Calculated properties

## hexagonal WN [P-6m2], on the lattice of NbN
PBEsol results
bulk modulus: 321 GPa
lab value: unstrained WN (P-6m2): bulk modulus = 342 GPa (powder, hydrostatic volume compression)

## cubic CsMnF3 [Pm-3m]
PBE+U results
bulk modulus: 66 GPa

## tetragonal Ag3Ga4 [I4/mmm]
PET-OMAD-S (machine-learned potential) results
bulk modulus: 74 GPa

## rhombohedral Zn2SnGeO6 [R3]
rigid-ion Morse (force field) results
bulk modulus: 210 GPa

## ZnSe
PBEsol results
bulk modulus: 65 GPa
lab value: bulk modulus = 60 GPa (zincblende)

## rhombohedral GaAlAsSb [R3m]
PBEsol results
bulk modulus: 61 GPa

## CaAgAs [P63/mmc], on the lattice of SrAgAs
MACE-MPA-0 (machine-learned potential) results
bulk modulus: 31 GPa

## InBNAs [R3m]
MACE-MPA-0 (machine-learned potential) results
bulk modulus: 71 GPa

## cubic MoFe2Al [Fm-3m]
revPBE results
remark: not the ground state
bulk modulus: 215 GPa

## trigonal LaAl2N3 [P-3m1]
PBEsol results
bulk modulus: 172 GPa

## cubic NbCd3 [Pm-3m]
PBE results
bulk modulus: 95 GPa

## cubic SrHfO3 [Pm-3m]
PBEsol results
bulk modulus: 176 GPa

## monoclinic ZrWN [Cm]
PET-MAD-S 1.6 (machine-learned potential) results
bulk modulus: 242 GPa

## half-Heusler TaFeSb
PBEsol results
bulk modulus: 193 GPa

## rhombohedral CoNi2Cu2 [R3m]
EAM (force field) results
bulk modulus: 150 GPa

## Mn3Ag2Al5 [P4/mmm]
MACE-MPA-0 (machine-learned potential) results
bulk modulus: 112 GPa

## tetragonal HfZrN2 [P4/mmm]
PET-OMat-S (machine-learned potential) results
bulk modulus: 247 GPa

## tetragonal In2PAs [P-4m2]
PBE results
bulk modulus: 54 GPa

## Ba2BiTaO6 [R-3]
SevenNet-l3i5 (machine-learned potential) results
remark: doubtful: the cell is unstable against strain in DFT
bulk modulus: 125 GPa

## tetragonal Ba2MnVO6 [P4/mmm]
MACE-MPA-0 (machine-learned potential) results
bulk modulus: 119 GPa

## tetragonal Mg3STe2 [I-4m2]
PBE results
bulk modulus: 40 GPa

## rock-salt YS
PBE results
bulk modulus: 95 GPa
lab value: bulk modulus = 93 GPa (powder, high-pressure energy-dispersive XRD)

## tetragonal HfGeO4 [I-4m2]
PBE results
bulk modulus: 176 GPa
lab value: HfGeO4 (I41/a): bulk modulus = 242 GPa (high-pressure angle-dispersive powder X-ray diffraction)

## trigonal Mg2GeO4 [P-3m1]
PBE results
bulk modulus: 107 GPa
lab value: Mg2GeO4 (olivine, Pnma): bulk modulus = 120 GPa (single crystal, 298 K, adiabatic)

## monoclinic In4GaBN6 [Cm]
GFN1-xTB (tight binding) results
bulk modulus: 103 GPa

## hexagonal Ag4In [P-6m2]
SevenNet-l3i5 (machine-learned potential) results
bulk modulus: 73 GPa

## GaB2P3 [I-4m2]
PET-OMAD-S (machine-learned potential) results
bulk modulus: 127 GPa

## tetragonal KC [I41/acd]
PET-OMAD-S (machine-learned potential) results
bulk modulus: 20 GPa

## trigonal WMoN2 [P-3m1]
PET-OMat-S (machine-learned potential) results
bulk modulus: 351 GPa

## monoclinic SnZn2CdO4 [Pm]
SevenNet-0 (machine-learned potential) results
bulk modulus: 72 GPa

## Pt
r2SCAN results
bulk modulus: 273 GPa
lab value: bulk modulus = 278.3 GPa (300 K)

## rock-salt GeS [Fm-3m]
LDA results
bulk modulus: 78 GPa
lab value: GeS (alpha-SnS type, Pnma): bulk modulus = 40.7 GPa